Formula & Symmetry & Case & Method & Remark & Result & observed \\
\hline
CaBiSe$_{2}$Br & No. 12 & (001) biaxial strain, ε = +0.75% & GGA-PBEsol & - & hole mass (harmonic mean over directions) 1.836 m_e; energy relative to the unstrained cell 0.591 meV/atom; mean in-plane stress, positive in tension 0.471 GPa & - \\
AsOF & No. 4 & (010) biaxial strain, ε = +1% & HSE06+BSE & - & binding energy of the lowest direct exciton 1.275 eV; energy of the lowest bright exciton 4.376 eV; refractive index at 589 nm with excitons 1.943 & - \\
Zr$_{3}$Pt$_{2}$Si$_{4}$ & No. 12 & - & BLYP & - & density of states within about 0.2 eV of the Fermi level 0.306 states/eV per atom & - \\
Li$_{3}$NpS$_{4}$ & No. 69 & - & DFT-LDA & doubtful: it includes the strain energy of another functional's geometry & formation energy -1.30 eV per atom & - \\
TlRbLi$_{2}$TeSe & No. 6 & - & GGA-PBEsol & - & hole mass (harmonic mean over directions) 0.564 m_e & - \\
In$_{2}$TaNbO$_{8}$ & No. 3 & - & HSE06+BSE & - & binding energy of the lowest direct exciton 0.644 eV; energy of the lowest bright exciton 4.572 eV; reflectance at 589 nm 15.43 %; refractive index at 589 nm 2.294 & - \\
C$_{10}$H$_{4}$F$_{2}$O$_{2}$S & No. 62 & - & DFT-LDA & - & mean electron effective mass 2.59 electron masses & - \\
Fe$_{13}$Ni & No. 38 & (100) biaxial strain, ε = +0.75% & GGA-PBEsol & doubtful & longest distance from Fe to its first shell of neighbours 2.522 Å; strain normal to the (100) plane -0.300 % & - \\
Hf$_{3}$Te$_{2}$ & No. 139 & (001) biaxial strain, ε = -1.2% & HSE12 & - & density of states within about 0.2 eV of the Fermi level 0.258 states/eV per atom & - \\
TiC & No. 65 & - & r²SCAN & without LO-TO splitting & highest zone-center phonon frequency 614 cm⁻¹ & - \\
Fe$_{4}$Co$_{3}$PtB$_{4}$ & No. 38 & - & PBEsol+DMFT & - & theoretical band gap 0.00 eV & - \\
Ir3Co & Imm2 & spins up-up-down & GGA-PBEsol & - & net magnetic moment 0.17 μB per atom & - \\
Hf4Mn & Ibam & - & r²SCAN & - & net magnetic moment 0.27 μB per atom & - \\
Hf$_{3}$S$_{5}$Se & No. 8 & shear strain of +0.75% between the [010] and [100] directions & GGA-PBEsol & - & theoretical smallest direct gap 0.961 eV & unstrained Hf3S5Se (alloy, P-3m1): band gap = 1.73 eV (300 K, optical absorption edge) \\
Cd$_{7}$MgSeTe$_{7}$ & No. 160 & - & r²SCAN & - & mean electron effective mass 0.12 electron masses & - \\
orthorhombic SnSe & No. 62 & - & HSE & - & theoretical smallest direct gap 1.411 eV & smallest direct gap = 1.3 eV \\
Ca$_{4}$Ag$_{4}$Bi$_{3}$Sb & No. 107 & - & GGA-PBEsol & - & density 7.246 g/cm³; mean distance to the nearest neighbour 3.010 Å; lattice constant a 6.474 Å; lattice constant c 14.66 Å; mean distance from the Ca site to its 9 nearest neighbours 3.234 Å & - \\
NbMoSe$_{5}$ & No. 11 & - & r2SCAN+rVV10 & - & density of states within about 0.4 eV of the Fermi level 0.217 states/eV per atom & - \\
Ce1 Cu2 La3 O8 & #38 & at 6 GPa & OFR2 & - & volume 13.2 Å³ per atom & - \\
U$_{4}$B$_{3}$C$_{5}$ & No. 25 & +3.6% [100] uniaxial strain & r²SCAN & - & lattice constant a 3.349 Å; lattice constant b 3.593 Å; lattice constant c 11.76 Å; density 12.25 g/cm³; mean distance to the nearest neighbour 1.806 Å; shortest distance from C to its first shell of neighbours 1.473 Å & - \\
Lu$_{2}$CuN$_{3}$ & No. 71 & - & SevenNet-0 (machine-learned potential) & - & shear modulus (Hill average) 83.04 GPa; Young's modulus (Hill average) 216.6 GPa; Poisson's ratio (Hill average) 0.304; longitudinal speed of sound in a polycrystal 5.273 km/s; transverse speed of sound in a polycrystal 2.799 km/s; elastic Debye temperature 408.0 K & - \\
ScSbSe$_{3}$ & - & 2D sheet, isotropic in-plane strain of +1.6% & r²SCAN & doubtful & ionization potential 6.59 eV & - \\
Hf$_{3}$Pt$_{2}$FeAl$_{3}$ & No. 189 & - & r2SCAN+SOC & - & largest spin moment on one atom 1.525 μB; largest orbital moment on one atom, in size 0.050 μB & - \\
RbBaAs & No. 189 & in the unit cell of KBaAs & GGA-PBEsol & - & bulk modulus 32 GPa & - \\